Simulation summary

We ran HSE06 on Ag$_2$SeO$_4$ (space group Fddd, orthorhombic) and found that its calculated least direct gap is 2.41 eV.
Experiment gives Li2SnTeO6 (Pnn2) a band gap of 4.0 eV. We ran HSE06 on Li$_2$SnTeO$_6$ (space group P$\bar{3}$1c, trigonal) and found that its calculated band gap is 4.57 eV.